First-principles data

Task: estimate the r²SCAN+rVV10 result for Tl2PbSiTe4 in I-42m, No. 121.
Answer: average volume per atom 33.1 Å³ per atom

Q: What does r²SCANh give for SrMg28CdZn2O32 in I4/mmm, No. 139?
A: The magnetic moment is 0.00 Bohr magnetons per atom.

Task: estimate the DFT (r2SCAN) result for a C interstitial in HfPd6Sn in P4/mmm, No. 123.
Answer: binding energy of a single interstitial C atom -2.69 eV, volume change on inserting one C atom 9.7 Å³ and difference in total cell magnetic moment (with minus without one interstitial C atom) 0.00 μ_B

Task: estimate the hybrid DFT (HSE06) result for Cd5OS4 in I-4m2, No. 119.
Answer: computed VBM–CBM gap 1.74 eV

Q: What does r²SCANh give for In2GeSe4 in I222, No. 23?
A: The formation energy per atom is -0.49 eV per atom.

Q: What does hybrid DFT (HSE06) give for PbZrO4 in I41/a?
A: The electron complexity factor (HSE06) is 0.9, the HSE06 electron effective mass along the lightest direction is 0.41 m_e, the HSE06 electron effective mass along the heaviest direction is 0.57 m_e, the minimum vertical separation between the two lowest conduction bands near the CBM (HSE06) is 1.41 eV, the assured HSE06 conduction-band complexity factor is 0.9 and the assured m*_DOS,e (HSE06) is 0.44 m_e.

Task: estimate the DFT (r2SCAN) result for KTaO3 in Pm-3m.
Answer: position of the hole polaron level relative to the valence band edge 1.26 eV and stabilisation energy of the self-trapped hole relative to the delocalised hole 0.332 eV

Task: estimate the r²SCAN+U result for Cr2O3 in R-3c.
Answer: modulus of rigidity 120 GPa and elastic modulus (E) 308 GPa
Experimentally, it has a shear modulus of 129 GPa and a Young's modulus of 276 GPa (possibly elevated).

Q: What does DFT-PBEsol give for Zr2Ni3Ge4 in Cmce, No. 64?
A: The average volume per atom is 14.4 Å³ per atom.

Q: What does r²SCANh give for InGa2AlO6 in C2/c, No. 15?
A: The computed VBM–CBM gap is 3.71 eV.

Task: estimate the DFT (r2SCAN) result for LiTa5Ru6 in Immm, No. 71.
Answer: crystal density 13.84 g/cm^3, energy above the lowest-energy combination of other phases -32 meV/atom, crystal binding energy relative to isolated atoms 7.02 eV per atom and DOS at EF 0.50 per eV per atom

Q: What does r²SCAN+rVV10 give for AlSiTe in R-3m, No. 166?
A: The crystal density is 3.73 g/cm^3, the energy above the lowest-energy combination of other phases is 0 meV/atom and the crystal binding energy relative to isolated atoms is 3.98 eV per atom.

Task: estimate the the study of adsorption in HSE06 (starting from r²SCAN's structures) result for the (110) surface of BaMg2O3 in Cmc21 (remark: at this coverage).
Answer: H adsorption energy (HSE06) 0.309 eV

Q: What does hybrid DFT (HSE06) give for BiSbS3 in Pnma, No. 62?
A: The computed direct band gap is 1.86 eV.

Q: What does r²SCAN+rVV10 give for silver indium telluride in P-4m2, No. 115?
A: The crystal density is 5.94 g/cm^3, the energy above the lowest-energy combination of other phases is 10 meV/atom and the crystal binding energy relative to isolated atoms is 3.02 eV per atom.
Experimentally, AgInTe2 (I-42d) has a cohesive energy of 2.68 eV per atom (heat of atomization). Experimentally, AgInTe2 (chalcopyrite, I-42d) has a density of 6.12 g/cm³ (X-ray).

Q: What does DFT (r2SCAN) give for Co2AlB2 in Cmmm, No. 65?
A: The crystal density is 6.25 g/cm^3, the energy above the lowest-energy combination of other phases is 69 meV/atom, the crystal binding energy relative to isolated atoms is 5.35 eV per atom and the DOS at EF is 0.36 per eV per atom.

Task: estimate the DFT (r2SCAN) result for the (111) facet of Nb3Zn3N in Fd-3m, No. 227.
Answer: r2SCAN-calculated energy of nondissociative adsorption of H2 -0.68 eV

Q: What does DFT (r2SCAN) give for Cu8PdB8C31N32 in P1, No. 1 (remark: the magnetic order is undecided)?
A: The magnetic moment is 0.03 Bohr magnetons per atom.

Q: What does r²SCAN+rVV10 give for MgSbF5 in C2/c, No. 15?
A: The magnetic moment is 0.00 Bohr magnetons per atom.

Q: What does G0W0 from r²SCAN give for Sr2SnSe4 in Ama2, No. 40 (start: r²SCAN)?
A: The minimum direct G0W0 band gap (r2SCAN starting point) is 3.40 eV and the energy difference between the lowest direct and fundamental quasiparticle gaps (G₀W₀, r²SCAN starting point) is 0.04 eV.

Q: What does RPBE give for ZrTiW4 in F-43m (remark: +2.54 eV on another face)?
A: The RPBE adsorption energy of C relative to that of O is 2.93 eV.

Q: What does r²SCAN+U give for lanthanum chromium oxide in Pnma, No. 62?
A: The computed direct band gap is 2.95 eV.
As measured, it has a band gap of 3.21 eV (powder).

Task: estimate the the study of a defect (r²SCAN+rVV10, along one configuration coordinate) result for an As-for-Se substitution in MgCdSe2 in P-4m2, No. 115.
Answer: full width at half maximum of the defect emission at 300 K 0.37 eV and Huang-Rhys factor of the defect 15.7

Task: estimate the RPBE result for Zr2Be17 in R-3m, No. 166 (remark: +2.38 eV and +2.20 eV on other faces).
Answer: RPBE adsorption energy of H relative to that of S 1.79 eV